Computed values

Task: estimate the hybrid DFT (HSE06) result for SrLaO4 (#8) (ε_biax = +2.25% in the (100) plane).
Answer: density of states N(E) averaged over approximately E_F ± 0.2 eV 0.432 states/eV per atom

Q: What does hybrid DFT (HSE06) give for ordered In0.5Al0.5S (#62)?
A: The calculated smallest direct gap is 1.666 eV.

Q: What does DFT (r2SCAN) give for AlZr3 (#187) (constrained to the MgZr3 lattice)?
A: The density of states N(E) averaged over approximately E_F ± 0.2 eV is 1.111 states/eV per atom, the average electron speed at the Fermi level is 2.776 10⁵ m/s, the directionally averaged bare plasma frequency is 3.619 eV, the intraband plasma frequency ω_p (E ∥ ab) is 3.753 eV, the Drude plasma energy ħω_p along the c axis is 3.335 eV and the ⟨ρλ⟩ (orientational average) is 13.70 10⁻¹⁶ Ω m².

Task: estimate the DFT (r2SCAN) result for Au2InAg2Sb (P-4m2).
Answer: formation energy from the elements -0.06 eV per atom

Task: estimate the PET-MAD-S 1.6 (machine-learned potential) result for CsNS3 (#160).
Answer: polycrystalline shear modulus in the Voigt-Reuss-Hill approximation 5.90 GPa, Hill Young's modulus E_H 14.87 GPa, elastic stiffness coefficient c11 26.54 GPa, elastic stiffness coefficient c12 9.76 GPa, elastic stiffness coefficient c13 3.97 GPa and elastic stiffness coefficient c33 12.89 GPa

Q: What does hybrid DFT (HSE06) give for BeCd3TeS3 (#160)?
A: The calculated density is 4.862 g/cm³, the average nearest-neighbor distance is 2.336 angstrom, the a-axis lattice constant is 8.118 angstrom and the average distance from the Cd site to its 4 nearest neighbors is 2.621 angstrom.

Q: What does hybrid DFT (HSE06) give for lithium superoxide (LiO2) (#14)?
A: The a-axis lattice constant is 4.538 angstrom, the b is 4.758 angstrom, the unit-cell edge length c is 6.601 angstrom, the calculated density is 2.166 g/cm³, the average nearest-neighbor distance is 1.521 angstrom and the conventional unit-cell parameter β is 123.1 degrees.

Q: What does r2SCAN+rVV10 give for Pb5S2Se2Te (#160) (remark: doubtful)?
A: The m_e* is 0.15 m_0.

Task: estimate the DFT (r2SCAN) result for Ba6Sr2MgCa3 (#44).
Answer: polycrystalline shear modulus in the Voigt-Reuss-Hill approximation 6.34 GPa, Hill Young's modulus E_H 15.86 GPa, maximum zone-centre vibrational frequency of the computational cell 122.1 cm⁻¹, ΔH_mix relative to Ba2SrCa (F-43m) and Ba2MgCa (F-43m) 19.47 meV/atom, Poisson's ratio (Hill) 0.251 and polycrystalline longitudinal elastic wave velocity v_l 2.510 km s⁻¹

Q: What does DFT (r2SCAN) give for Hf3TaC (#221)?
A: The mean atomic volume is 18.1 Å³/atom.

Task: estimate the r2SCAN+D4 result for In3GaAl2As6 (P3m1).
Answer: m_e* 0.05 m_0

Experimentally, GaSe (P-6m2) has a formation enthalpy of -159 kJ/mol (298 K).
Task: estimate the rev-vdW-DF2 result for γ′-gallium(II) selenide (#166).
Answer: formation energy from the elements -0.56 eV per atom